First-principles data

r²SCAN+rVV10 predicts that tetragonal CsHg2AsI2 in No. 115 has a formation energy of -0.67 eV/atom.

r²SCAN with independent particles and HSE06's gap, where absorption reaches 1 per μm gives trigonal Hg6TaTe4F9 in No. 156 (remark: by direct transitions alone, 0.11 eV above the indirect gap) a photon energy at which absorption reaches 1 per μm of 2.93 eV.

r2SCAN predicts that monoclinic yttrium sulfide in No. 12 has a calculated band gap of 2.07 eV. As measured, Y2S3 (monoclinic, P21/m) has a band gap of 2.58 eV.

r²SCAN+rVV10 gives rhombohedral BiB3S6 in No. 146 a density of 3.25 g/cm³, an energy above competing phases of 40 meV/atom and a cohesive energy of 4.42 eV/atom.

evGW0 gives B1 barium oxide a calculated band gap of 4.06 eV. Experiment gives BaO (Fm-3m) a band gap of 4.2 eV (single crystal).

PBEsol gives cubic ScTc3C in No. 221 (wavelength: 450, thickness: 10) a chroma C* of 10, a share of sunlight that a flat surface absorbs of 42 %, a transmittance of daylight through a film 10 nm thick of 22 %, a width of the hyperbolic range of photon energy of 0.00 eV and a contrast of the reflectance between polarisations at 450 nm of 0 points.

r²SCAN+rVV10 gives AgAlCl4 in I-4 a shear modulus of 3.2 GPa and a Young's modulus of 8.9 GPa.

Boltzmann equation in r²SCAN predicts that monoclinic Ba2Cu2ThS5 in No. 12 has a mean lattice thermal conductivity at 300 K by the Boltzmann equation in r2SCAN of 1.89 W/(m K).

PBEsol, at 300 K with vibrations gives cubic LiZr2S4 in No. 227 a volume at 300 K with vibrations by PBEsol of 20.79 Å³ per atom.

HSE06 predicts that spinel MgAl2Se4 has a volume of 22.2 Å³/atom.

r²SCAN+rVV10 predicts that monoclinic Rb2Sr2Zn2Te7 in No. 12 has a density of 4.95 g/cm³, an energy above competing phases of 51 meV/atom and a cohesive energy of 3.11 eV/atom.

a learned potential, on a structure that the potential relaxed and DFT didn't gives trigonal Ba5Ge2I2F10 in No. 164 a volume by a learned potential, on a structure that it relaxed and DFT didn't of 23.31 Å³ per atom, a formation energy by a learned potential, on a structure that it relaxed and DFT didn't of -3.307 eV per atom and an energy above rivals by a learned potential, on a structure that it relaxed and DFT didn't of 82 meV per atom.

PBEsol gives tetragonal Mg2Rh in No. 139 a phonon-limited resistivity at 300 K along the best direction of 5.33 μΩ cm, a ratio of the highest to the lowest resistivity by direction of 1.34 and a resistivity at 300 K of a square wire 8 nm wide of 18.2 μΩ cm.

r²SCAN+rVV10 gives Zn3Te2I2 in P-4m2 a density-of-states mass of the electrons of 0.19 mₑ, an electron mass in the lightest direction of 0.19 mₑ, an electron mass in the heaviest direction of 0.22 mₑ, an electrons' distance to the next band at their edge of 0.88 eV, a density-of-states mass of the holes of 1.88 mₑ and a hole mass in the lightest direction of 0.60 mₑ.

HSE06 gives LiBaCoH6 in Cm a calculated band gap of 4.30 eV.

HSE06 gives orthorhombic MgTiN2 in No. 59 a calculated least direct gap of 1.98 eV and a density of 3.48 g/cm³.

HSE06 gives TaO2 in P21/c a calculated band gap of 0.94 eV. In the lab, TaO2 (P42/mnm) shows a band gap of 0.3 eV (film, spectroscopic ellipsometry).

HSE06 predicts that Rb2CuRhF6 in Fm-3m has a calculated band gap of 1.63 eV.

r2SCAN predicts that rhombohedral RhCuH2 in No. 166 has a formation energy of 0.04 eV/atom.

r2SCAN gives LiTlO2 in I41/amd (remark: without LO-TO splitting) a highest zone-center phonon frequency of 455 cm-1.

r2SCAN gives half-Heusler DyPdBi a volume of 24.7 Å³/atom.

r2SCAN predicts that tetragonal Cs3In4Ga4Sn in No. 119 has a density of 5.34 g/cm³, an energy above competing phases of 91 meV/atom, a cohesive energy of 2.36 eV/atom and a states at Fermi level of 0.43 per eV per atom.

r2SCAN gives YbCdPb in P63mc a density of 10.07 g/cm³, an energy above competing phases of -18 meV/atom, a cohesive energy of 2.44 eV/atom and a states at Fermi level of 0.25 per eV per atom.

r2SCAN predicts that L12 YIn3 has a width of the hyperbolic range of photon energy of 0.00 eV, a lightness L* of 88, a least plasma energy over polarisations of 6.44 eV and a reflectance at 633 nm of 73 %.

r2SCAN predicts that ZnIn2Se4 in I-4 has a volume of 27.5 Å³/atom. As measured, ZnIn2Se4 (I-4) has a volume of 26.60 Å³/atom (diffraction).

HSE06 predicts that hexagonal In3PO4 in No. 173 has a calculated band gap of 0.86 eV.

r²SCAN, from the optical spectrum gives hexagonal SrPd2 in No. 194 a plasma energy of the free electrons of 2.41 eV.

r²SCAN+rVV10 with independent particles and HSE06's gap, at 589 nm predicts that rhombohedral NaInSe2 in No. 166 has a birefringence at 589 nm, if that lies below the direct gap of 0.194 and a refractive index at 589 nm, if that lies below the direct gap of 2.81.

a switching path (energies and Berry phases in r²SCAN) predicts that rhombohedral cesium lead fluoride in No. 161 has an ideal switching field of 23.9 MV/cm.

r²SCAN+rVV10 predicts that cubic KAg3TiSe4 in No. 215 has a density of 4.72 g/cm³ and a cohesive energy of 3.65 eV/atom.

r²SCAN with independent particles and HSE06's gap, at 589 nm predicts that tetragonal ZnSn4O2(BO3)2 in No. 81 has a birefringence at 589 nm, if that lies below the direct gap of 0.114 and a refractive index at 589 nm, if that lies below the direct gap of 2.15.

r²SCAN+rVV10 predicts that SrSnSb2 in P4/mmm has a volume of 28.6 Å³/atom.